Simulation summary

LDA run on trigonal Al3B3N4Sb2 (space group P3m1) finished: calculated band gap = 0.00 eV
r²SCAN-L run on tetragonal Sc5PSe4 (space group I4/m), -0.8% strain applied along the [100] axis finished: density of states within about 0.2 eV of the Fermi level = 0.510 states/eV per atom
r²SCAN+D3(BJ) run on monoclinic Ti2MoS4Se2 (space group Cm) finished: volume = 19.2 Å³/atom
HSE06+BSE run on rhombohedral NbSeSH (space group R3m), -3% strain applied along the [11-20] axis finished: refractive index at 589 nm with excitons = 3.760
MS0 run on Sc5MnPd4 (space group P4/mmm), spins alternating (110) planes finished: magnetic moment = 0.00 μB/atom
mBEEF run on orthorhombic Ta3C (space group Cmcm) finished: density of states within about 0.2 eV of the Fermi level = 0.450 states/eV per atom
vdW-DF run on tetragonal Sc3B2N5 (space group I-4m2) (remark: doubtful: it includes the strain energy of another functional's geometry) finished: formation energy = -1.17 eV/atom
WC run on Mg5HgS4Se2 (space group P3m1) finished: electron effective mass = 0.20 m_e
r2SCAN run on tetragonal BaAg2SnSe4 (space group I-4) finished: volume = 28.1 Å³/atom [experiment: BaAg2SnSe4 (I222): volume = 27.81 Å³/atom (298 K, diffraction)]
MACE-MPA-0 (machine-learned potential) run on LuScTa2O8 (space group P2), -0.75% biaxial strain in the (100) plane finished: energy relative to the unstrained cell = 0.874 meV/atom, mean in-plane stress, positive in tension = -1.515 GPa
PBEsol run on Ga2Al3N5 (space group Imm2), +4.5% shear strain between [001] and [100] finished: electron effective mass = 0.25 m_e
r2SCAN run on orthorhombic Sc3Pt (space group Cmcm) finished: volume = 21.9 Å³/atom
r2SCAN run on monoclinic TaV3Co4Ge4 (space group Cc) finished: density of states within about 0.4 eV of the Fermi level = 0.710 states/eV per atom, energy relative to the Pm order = 2.634 meV/atom
HISS run on orthorhombic AgAuIn4 (space group Pmma) (remark: doubtful: it includes the strain energy of another functional's geometry) finished: energy relative to the P-6m2 order = -2.384 meV/atom
PET-OMat-S (machine-learned potential) run on CoFe7 (space group Fm-3m) finished: volume = 10.6 Å³/atom
r2SCAN run on tetragonal Ba2FeF6 (space group I4/mmm), without spin polarization finished: energy relative to the ferromagnetic start = 1563 meV per Fe atom
r2SCAN run on tetragonal ScCr2Ge2 (space group I4/mmm), under biaxial strain of -1.5% in the (001) plane, other dimensions fixed finished: magnetic moment = 0.00 μB/atom
LDA run on triclinic SrAg2SiS3Se (space group P1) finished: electron effective mass = 0.23 m_e
r2SCAN run on tetragonal Pb2FeTaO6 (space group P4/mmm), -2.4% (110) biaxial strain (remark: not the ground state) finished: magnetic moment = 0.48 μB/atom
r2SCAN run on Zr2WTi2C5 (space group R3m), +2% uniaxial strain along [0001] finished: volume = 11.4 Å³/atom
r2SCAN run on FeSi-type RuSi, under biaxial strain of +1.5% in the (111) plane, other dimensions fixed finished: energy relative to the unstrained cell = 9.443 meV/atom, mean in-plane stress, positive in tension = 7.465 GPa
LDA run on orthorhombic TiV2C2 (space group Immm) finished: calculated band gap = 0.00 eV
r2SCAN run on trigonal MgZnO2 (space group P3m1), +1.5% strain applied along the [11-20] axis finished: electron effective mass = 0.28 m_e
r2SCAN run on Sc4SSe5 (space group C2/m), +2.4% uniaxial strain along [100], other dimensions held finished: calculated band gap = 0.00 eV